Calculated properties

Formula	Space group	Case	Functional	Remark	Result	measured
Ti₆Al₂N	Fm-3m	-	MACE-MPA-0 (machine-learned potential)	-	G_VRH 49.11 GPa; isotropic Young's modulus in the Voigt–Reuss–Hill (VRH) scheme 132.2 GPa; elastic modulus C11 164.9 GPa; elastic modulus C12 131.9 GPa; elastic modulus C44 97.81 GPa; isotropic Poisson ratio (VRH) 0.346	-
Li₂AuBr	Fm-3m	-	vdW-DF3-opt2	without LO-TO splitting	highest optical phonon frequency at Γ 218 cm^-1	-
BaInGeH	P3m1	-	mTASK	-	calculated band gap 0.8 eV	-
PbCl₄	I-42m	-	PBEsol+D3(BJ)	without LO-TO splitting	highest optical phonon frequency at Γ 329 cm^-1	-
ceria (CeO2)	Fm-3m	+2% biaxial strain in the (001) plane	HSE06	-	calculated E_g^dir 3.455 eV	unstrained CeO2 (cubic fluorite, Fm-3m): smallest direct gap = 3.27 eV (powder, UV-vis absorption)
BiPTe₂Br₂	Pm	-	PET-OMat-S+D3(BJ) (machine-learned potential)	-	highest zone-center phonon frequency of the computed cell 287.8 cm^-1	-
In₄AlSb₅	I-4m2	-	TASK	-	conduction-band effective mass 0.04 m_0	-
TiZn₂Si	P4/mmm	-	HSEsol	-	θ_D from the mean sound velocity 517.8 K	-
WRu₂Cu	Ama2	-	r²SCAN+SOC	-	calculated band gap 0.0 eV	-
InSiS₃	P-31m	-	HSE06+D3	-	calculated band gap 2.3 eV	-
Hf₂ZrTa₃Mn₆	Cmmm	-	r2SCAN	-	average distance from Zr to its 8 nearest neighbors 2.733 Å	-
CaMgPd2Zn	I-4m2	-	r2SCAN	-	average DOS within approximately ±0.2 eV of the Fermi level 0.340 states/eV per atom; Drude plasma energy ħω_p averaged over directions 5.327 eV; Drude plasma frequency for light polarized in the basal plane 5.267 eV; c-axis Drude plasma frequency 5.447 eV; ⟨ρλ⟩ (orientational average) 14.90 10⁻¹⁶ Ω m²; basal-plane ρλ 15.46 10⁻¹⁶ Ω m²	-